{"compound": "TiMo₄", "space_group": "Fmmm, orthorhombic", "system": "(0 1 0) slab, 4.5-Å-thick slab", "method": "DFT (PBE)", "density of states N(E) averaged over approximately EF ± 0.2 eV [states/eV per atom]": 1.336}
{"compound": "Fe₃CoNi₂", "space_group": "C2/m, monoclinic", "system": "(0 1 0) slab, 3.6-Å-thick slab", "method": "SevenNet-0 (machine-learned potential)", "surface energy σ [J/m^2]": 1.81}
{"compound": "RbNaO2", "space_group": "Pmmn", "method": "PBE+D3", "ΔEf [eV atom⁻¹]": -1.17}
{"compound": "CuAu-ordered GaSb₀.₅As₀.₅", "system": "Se substituting for Sb, 1/8 substitution", "method": "PET-OMat-S (machine-learned potential)", "substitution energy [eV]": -0.63}
{"compound": "CdAg", "space_group": "P-6m2", "system": "(11-20) surface, 10.5 Å film", "method": "PBE+D3", "remark": "doubtful: it includes the strain energy of another functional's geometry", "surface energy σ [J/m^2]": 1.20}
{"compound": "α-ZnP2", "space_group": "P43212", "system": "(001) surface, 18.4 Å film", "method": "DFT (PBEsol)", "mean distance to the closest neighbouring atom [angstrom]": 2.224, "slab thickness between the outermost nuclei [angstrom]": 16.58, "smallest interatomic separation [angstrom]": 2.171}
{"compound": "eta-AuSn₄", "space_group": "Ccce, orthorhombic", "method": "DFT (PBE)", "cell parameter a [angstrom]": 6.597, "cell length b [angstrom]": 11.97, "unit-cell edge length c [angstrom]": 6.643, "crystallographic density Dx [g cm⁻³]": 8.505, "mean distance to the closest neighbouring atom [angstrom]": 2.910, "smallest interatomic separation [angstrom]": 2.910, "experiment": "a = 6.516 Å (298 K, Bond X-ray diffractometry, on the paper's own axes); AuSn4 (η, PtSn4 type, Aea2): density 9.2 g/cm³"}
{"compound": "Hf₂CN", "space_group": "C2/m, monoclinic", "method": "r2SCAN meta-GGA", "remark": "doubtful: it includes the strain energy of another functional's geometry", "ΔEf [eV atom⁻¹]": -1.58}
{"compound": "InTe", "space_group": "R3m, rhombohedral", "system": "free-standing 2D crystal, 2 ML", "method": "r2SCAN meta-GGA", "calculated electronic band gap [eV]": 1.28, "experiment": "InTe (P63/mmc): band gap 1.8 eV (film, 2 layers, scanning tunnelling spectroscopy)"}
{"compound": "Rb₂SiF₆", "space_group": "Fm3̄m, cubic", "system": "(1 1 0) slab, 12.2-Å-thick slab", "method": "DFT (PBEsol)", "calculated minimum vertical band gap [eV]": 6.660}
{"compound": "TiC", "system": "thin (001)-oriented layer, roughly 13 angstroms thick", "method": "DFT (PBE)", "density of states N(E) averaged over approximately EF ± 0.2 eV [states/eV per atom]": 0.143}
{"compound": "Ta₃SeS₃", "space_group": "Cm, monoclinic", "method": "DFT (PBE)", "average distance d_avg from S to the 4 nearest atoms [angstrom]": 2.514, "average distance d_avg from Se to the 4 nearest atoms [angstrom]": 2.690}
{"compound": "cinnabar HgTe", "system": "(101̄0) slab, 15.1-Å-thick slab", "method": "HSE06@PBE", "ionisation energy [eV]": 5.53, "experiment": "HgTe (F-43m): ionisation energy 5.5 eV (photoelectric threshold)"}
{"compound": "GeSi3", "space_group": "P3m1", "system": "(11-20) surface, 15.6 Å film, hydrogen-capped", "method": "DFT (PBE)", "electron affinity χ [eV]": 3.53}
{"compound": "Ga₅N₂As₃", "space_group": "Cm, monoclinic", "method": "r2SCAN meta-GGA", "cell parameter a [angstrom]": 6.271, "cell length b [angstrom]": 18.79, "unit-cell edge length c [angstrom]": 3.683}
{"compound": "ordered LiTa₀.₇₅Nb₀.₂₅O₃", "space_group": "R3, rhombohedral", "method": "DFT (PBE)", "ΔEf [eV atom⁻¹]": -2.70}
{"compound": "ordered WS₁.₂₅Te₀.₇₅", "space_group": "P3m1, trigonal", "system": "Mo substituting for W (site 4 of 4), 1/12 substitution", "method": "DFT (PBE)", "remark": "doubtful: it includes the strain energy of another functional's geometry", "substitution energy [eV]": -0.17}
{"compound": "CrSiTe3", "space_group": "R-3", "system": "sheet, 3 layers", "method": "rVV10", "electron affinity χ [eV]": 4.63}
{"compound": "ordered Ge₀.₅Si₀.₅O₂", "space_group": "P2₁/c, monoclinic", "system": "(0 0 1) slab, 7.0-Å-thick slab", "method": "HSE06@PBE", "calculated electronic band gap [eV]": 4.83}
{"compound": "matlockite (PbFCl)", "space_group": "P4/nmm, tetragonal", "system": "(1 0 0) slab, 4.1-Å-thick slab", "method": "revPBE", "remark": "doubtful: it includes the strain energy of another functional's geometry", "surface energy σ [J/m^2]": 0.01}
{"compound": "TiTaC₂", "space_group": "R3̄m, rhombohedral", "system": "P substituting for C, 1/14 substitution", "method": "BLYP", "remark": "doubtful: it includes the strain energy of another functional's geometry", "substitution energy [eV]": 1.84}
{"compound": "ordered Hf₀.₈Zr₀.₂Se₂", "space_group": "C2/m, monoclinic", "system": "free-standing 2D crystal, 1L", "method": "PBE+D3(BJ)", "electron affinity χ [eV]": 5.00}
{"compound": "β-ZrNCl", "system": "free-standing 2D crystal, 2 ML", "method": "r2SCAN meta-GGA", "conduction-band effective mass [m0]": 0.54}
{"compound": "Zn6AlGa3O12", "space_group": "Pm", "method": "WC", "remark": "doubtful: it includes the strain energy of another functional's geometry", "enthalpy of mixing ΔH_mix from the R3m end members Zn₃Ga₂O₆ and Zn₃Al₂O₆ [meV atom⁻¹]": 19.93}
{"compound": "HfZrTi2N4", "space_group": "I4/mmm", "method": "SevenNet-l3i5 (machine-learned potential)", "B0 [GPa]": 272}
{"compound": "Hf₃VO₈", "space_group": "Cm, monoclinic", "method": "PET-OMat-S+D3(BJ) (machine-learned potential)", "B0 [GPa]": 158}
{"compound": "HfSTe", "space_group": "P3m1, trigonal", "method": "r²SCAN+rVV10+SOC", "density of states N(E) averaged over approximately EF ± 0.2 eV [states/eV per atom]": 0.162, "average band velocity magnitude at EF [10⁵ m/s]": 3.634}
{"compound": "Sr₂CrO₄Cl", "space_group": "Pbcm, orthorhombic", "method": "PW91", "remark": "doubtful: it includes the strain energy of another functional's geometry", "ΔEf [eV atom⁻¹]": -2.73}
{"compound": "CoMoS2Se2", "space_group": "Cm", "system": "sheet, 1 layer", "method": "DFT (PBE)", "remark": "doubtful: it includes the strain energy of another functional's geometry", "ΔEf [eV atom⁻¹]": -0.38}
{"compound": "BaSrPt2Sb6", "space_group": "Amm2", "method": "DFT (PBEsol)", "density of states N(E) averaged over approximately EF ± 0.4 eV [states/eV per atom]": 0.489}
{"compound": "ThHg2", "space_group": "P63/mmc", "system": "(11-20) surface, 9.7 Å film", "method": "r2SCAN meta-GGA", "mean distance to the closest neighbouring atom [angstrom]": 3.008, "slab thickness between the outermost nuclei [angstrom]": 7.903, "smallest interatomic separation [angstrom]": 2.813}
{"compound": "TaNbAsP", "space_group": "Imm2", "system": "(010) surface, 5.1 Å film", "method": "optB88-vdW", "remark": "doubtful: it includes the strain energy of another functional's geometry", "surface energy σ [J/m^2]": 2.71}